DFT results

## Ge$_{3}$S$_{3}$Se$_{2}$Te (space group P3m1, #156)
HSEsol+SOC results
calculated band gap: 0.00 eV

## 1T-niobium disulphide (space group P$\bar{3}$m1, #164)
MN12-SX results
calculated band gap: 0.00 eV
experiment: NbS2 (P63/mmc): band gap = 0 eV (a metal, no gap)

## barium vanadium oxide (Ba$_{2}$V$_{3}$O$_{9}$) (space group P2$_{1}$, #4), under uniaxial strain of +2.25% in the [001] direction
hybrid DFT (HSE06) results
calculated band gap: 2.82 eV

## Al3GaS4Te2 (space group Cm)
revTPSS results
calculated band gap: 0.22 eV